Simulation summary

r²SCAN+U+rVV10 run on Ca5Ni4V6O24 (space group I4122) finished: volume = 11.9 Å³ per atom
r2SCAN run on AsCoGe (space group P2_1/c) finished: volume = 15.1 Å³ per atom
r2SCAN run on BiMgO6Ta (space group P-42_1m) finished: volume = 12.1 Å³ per atom
PBEsol run on O8Pa3Tl (space group R-3m) finished: volume = 14.8 Å³ per atom
r²SCAN+rVV10 run on Cs6ZnAs2Se (space group R-3m) finished: volume = 45.6 Å³ per atom
r2SCAN run on CoGa2 (space group Fddd) finished: volume = 13.2 Å³ per atom
r2SCAN run on LaO6SrV2 (space group Fm-3m) finished: volume = 11.6 Å³ per atom
r2SCAN run on CZnZr2 (space group P6_3/mmc) finished: volume = 17.1 Å³ per atom
r²SCAN+rVV10 run on Bi3Sn3W23 (space group P4mm) finished: volume = 18.7 Å³ per atom
r2SCAN run on C4W9 (space group R32) finished: volume = 12.8 Å³ per atom
r2SCAN run on Ca3MoO6 (space group R-3) finished: volume = 13.8 Å³ per atom
r2SCAN run on Ir (space group C2/m), non-spin-polarized finished: volume = 15.4 Å³ per atom [lab value: Ir (Fm-3m): volume 14.15 Å³/atom (diffraction)]
r2SCAN run on CdCu2GeS3Se (space group Cm) finished: volume = 20.6 Å³ per atom
r2SCAN run on BC7Na (space group P1) finished: volume = 11.2 Å³ per atom
r2SCAN run on Ca3MgSi4O12 (space group Ia-3) finished: volume = 10.4 Å³ per atom
r2SCAN run on Hf6S3Si7Zr2 (space group Cmcm) finished: volume = 17.1 Å³ per atom